DFT results

Experimentally, HfSiO4 (hafnon (zircon structure), I41/amd) has a formation enthalpy of -2050.6 kJ/mol (298 K, drop solution calorimetry). Within WC, HfSiO4 [R-3m] (remark: doubtful: it includes the strain energy of another functional's geometry) is found to have a heat of formation of -2.89 eV atom⁻¹.
When SnSe (Fm-3m) is measured, the volume is 27.27 Å³/atom (diffraction). Within PBEsol, rock-salt SnSe [Fm-3m] is found to have a volume per atom of 26.3 Å³/atom.
trigonal Bi8Se3P [P3m1] was studied in r2SCAN+D3(BJ), where its heat of formation equals -0.06 eV atom⁻¹.
Within PBE, ScAlO3 [I4/mcm] (on the lattice of YAlO3) is found to have an electron effective mass of 1.29 mₑ.
Within PET-OMAD-S+D3(BJ) (machine-learned potential), CsRbSnI6 [F-43m] is found to have a shear modulus (VRH average) of 9.22 GPa, an E_VRH of 23.45 GPa, an elastic stiffness constant C11 of 24.48 GPa, an elastic stiffness constant C12 of 13.38 GPa, an elastic stiffness constant C44 of 12.95 GPa and a Poisson's ratio (Hill) of 0.271.
Within r²SCAN, tetragonal Lu2ScAlO6 [I4/m] is found to have an electron effective mass of 0.89 mₑ.
orthorhombic CuHg3S4 [Pmm2] (-2% (010) biaxial strain) was studied in PET-OMAD-S (machine-learned potential), where its volume per atom equals 22.3 Å³/atom.
Measurements on C (Fd-3m) at ambient pressure find a volume of 5.67 Å³/atom (323 K, diffraction). C [Fd-3m] (at 8 GPa) was studied in PBE, where its volume per atom equals 5.6 Å³/atom.
hexagonal HfWN2 [P-6] (+2.4% biaxial (0001) strain at constant perpendicular cell length) was studied in PBE (remark: doubtful), where its energy relative to the unstrained structure equals 26.64 meV per atom.
tetragonal LuPt4P2 [P4_2/mnm] was studied in PBEsol, where its heat of formation equals -0.79 eV atom⁻¹.
Within PBEsol, Sn5OSe4 [I4/mmm] is found to have a volume per atom of 24.4 Å³/atom.
Within PET-MAD-S 1.6 (machine-learned potential), rhombohedral TiV [R-3m] is found to have a heat of formation of 0.20 eV atom⁻¹.
When BN (hexagonal (layered), P63/mmc) is measured, the smallest direct gap is 6.42 eV (film, 300 K, photocurrent excitation spectroscopy). Within PBE0@PBE, hexagonal boron nitride [P6_3/mmc] (initial structure: NiAs type) is found to have a calculated minimum direct band gap of 7.253 eV.
Within PBE, alpha-gallium arsenate [P3_121] (+2% (0001) biaxial strain) is found to have an out-of-plane strain normal to (0001) of -1.076 %.
Within PBEsol, tetragonal MgV2O4 [I4_1/amd] (+1% biaxial (001) strain at constant perpendicular cell length) is found to have a mean nearest-neighbour distance of 1.972 Å, a distance from vanadium to the closest atom in its first coordination shell of 2.008 Å and a longest V bond length in the first coordination shell of 2.031 Å.
Within PBEsol, Mg3VO4 [Pm-3m] is found to have a total magnetic moment per atom of 0.00 μ_B/atom.
tetragonal SnSi2Ge3 [I-4m2] was studied in PET-OMat-S (machine-learned potential), where its heat of formation equals 0.07 eV atom⁻¹.
monoclinic Zr2GeSiO8 [C2/m] was studied in vdW-DF-C09, where its electron effective mass equals 0.40 mₑ.
Within PBE+D3(BJ), alpha-titanium nitride bromide [Pmmn] (-3% uniaxial deformation along [001]) is found to have an energy relative to the unstrained structure of 2.013 meV per atom and a uniaxial tensile stress (negative in compression) of -1.158 GPa.
A 2D slab of VPt2S6 (fixed VPt2Se6 cell) was studied in vdW-DF-cx, where its density of states within about 0.2 eV of the Fermi energy equals 0.438 states/eV per atom, its spin polarisation of the electronic states near the Fermi level equals 99.51 % and its largest on-site spin moment equals 1.179 μB.
hexagonal ZrWN2 [P-6m2] was studied in PBE (remark: doubtful), where its average band velocity magnitude at EF equals 6.338 10⁵ m/s.
Within PBE, cubic BaSrNiAsO6 [F-43m] (remark: doubtful) is found to have a density of states within about 0.2 eV of the Fermi energy of 0.302 states/eV per atom.
Within PBEsol, magnesite (MgCO3) [R-3c] is found to have an electron effective mass of 1.14 mₑ.
Within HSE06, orthorhombic Li3Ag2F5 [Immm] (+1.6% (001) biaxial strain) is found to have a calculated band gap of 2.75 eV.